DFT results

- SnIrSr2N2 (Pmmm): HSE06 hybrid DFT density of states within about 0.2 eV of the Fermi level 0.228 states/eV per atom
- La2AlSi2 (Immm): r2SCAN+SOC volume 23.6 Å³ per atom
- HfBaN2 (P4/nmm): HSE06 hybrid DFT calculated band gap 2.34 eV; vs lab value: band gap 2.17 eV (polycrystal, optical absorption edge)
- ZnCu2SiTe4 (I-4): PET-OMat-S (machine-learned potential) volume 27.2 Å³ per atom
- In3NAsSb (P3m1), under uniaxial strain of +1% in the [1-100] direction, other dimensions fixed: MS2 density of states within about 0.2 eV of the Fermi level 0.167 states/eV per atom
- Pt2Nb5Ta3 (Amm2), +1.2% [010]/[100] shear strain: HISS calculated band gap 0.00 eV
- Mg2Cd2SSe3 (P3m1): r2SCAN meta-GGA (remark: without LO-TO splitting) highest zone-center phonon 356 cm⁻¹
- Mg2SiO4 (P-3m1), +3% (0001) biaxial strain: rev-vdW-DF2 calculated smallest direct gap 4.504 eV; vs lab value: unstrained Mg2SiO4 (forsterite, Pnma): band gap 8.4 eV (single crystal)
- GaAuNiSr (R3m): r2SCAN meta-GGA density 7.941 g/cm³, mean distance to the nearest neighbour 2.660 Å, lattice constant a 4.321 Å, lattice constant c 16.02 Å, mean distance from the Au site to its 6 nearest neighbours 2.620 Å
- BaSrCu2S2F2 (P4mm): HSE06 hybrid DFT calculated band gap 2.90 eV
- Pt2ZrS2Se4 (P3m1), +1.5% [11-20]/[1-100] shear strain: vdW-DF2 energy relative to the unstrained cell 0.762 meV/atom, shear stress 0.649 GPa
- LaIrCo2 (C2/m): optPBE-vdW calculated band gap 0.00 eV
- GaAlCuAgTe4 (I-4): SCAN (remark: doubtful) electron effective mass 0.06 electron masses
- Al2CuPt3 (P3m1): r2SCAN meta-GGA (remark: without LO-TO splitting) highest zone-center phonon 404 cm⁻¹
- SnCuO3 (Pmma): DFT-LDA calculated band gap 0.00 eV
- AlCoZnZr (F-43m): GGA-PBEsol calculated band gap 0.00 eV
- Pt6VTiSc4 (C2/m): r2SCAN meta-GGA formation energy -1.11 eV per atom
- InLiO2 (I41/amd): r2SCAN meta-GGA density 5.854 g/cm³, mean distance to the nearest neighbour 2.171 Å, lattice constant a 4.333 Å, lattice constant c 9.291 Å, mean distance from the In site to its 6 nearest neighbours 2.176 Å; vs lab value: a = 4.312, c = 9.342 Å (single crystal, diffraction)
- Sr3AsIBr2 (P4/mmm): GGA-PBEsol formation energy -1.84 eV per atom
- InGaAsSb (P4mm), +1.5% biaxial strain in the (001) plane, other dimensions held: HSE06 hybrid DFT calculated band gap 0.00 eV
- ZnCu2Br4 (P-42m): AM05 formation energy -0.48 eV per atom
- AgAuZrMg (F-43m): GGA-PBEsol formation energy -0.42 eV per atom
- Sn2TlRbCl6 (R3), constrained to the RbTlPb2Cl6 lattice: DD-RSH-CAM+SOC calculated smallest direct gap 3.431 eV
- Sn2ZrSe6 (R-3), -2.4% biaxial strain in the (0001) plane: rVV10 lowest optical phonon at the zone centre (negative if imaginary) -41.14 cm⁻¹
- Zn4BeS3Se2 (R3m): PBEsol+D3(BJ) formation energy -0.76 eV per atom
- TlZnCsCl4 (I4mm): r2SCAN meta-GGA formation energy -1.59 eV per atom
- Fe2MgO3 (C2/m), pressure: 3 GPa: PET-OMat-S (machine-learned potential) (remark: not the ground state; doubtful) highest zone-centre vibration of the computed cell 522.2 cm⁻¹
- TaYO4 (I41/amd): GGA-PBEsol bulk modulus 137 GPa
- MoHf2CN2 (Imm2): r2SCAN meta-GGA calculated band gap 0.00 eV
- zinc-blende ZnS: r2SCANh calculated smallest direct gap 3.384 eV; vs lab value: band gap 3.6 eV (sphalerite, at Γ)
- iron pyrite (FeS2), pressure: 15 GPa: r2SCAN meta-GGA volume 12.1 Å³ per atom; vs lab value: FeS2 (Pa-3) at ambient pressure: volume 13.24 Å³/atom (diffraction)
- Co2TaMg (P4/mmm), under biaxial strain of +1.6% in the (001) plane, other dimensions fixed: MS-B86bl density of states within about 0.2 eV of the Fermi level 0.540 states/eV per atom, mean Fermi velocity 3.671 10⁵ m/s, spin polarisation near the Fermi level 25.32 %, largest spin moment on one atom 0.999 μB